Simulation summary

Formula	Space group	Case	Method	Cell volume per atom [Å³ per atom]	measured
Al8C3Ge3	C2/m, no. 12	-	DFT (PBEsol)	15.8	-
Ti6ZnSn	P-6m2, no. 187	-	DFT (PBE)	17.3	-
Cu2NiPbS4	I-4, no. 82	+1.6% uniaxial strain parallel to [001]	DFT (PBEsol)	19.1	-
beta-Ga2O3	C2/m	-	CHGNet 0.3.0 (machine-learned potential)	11.0	volume 10.44 Å³/atom (273 K, diffraction)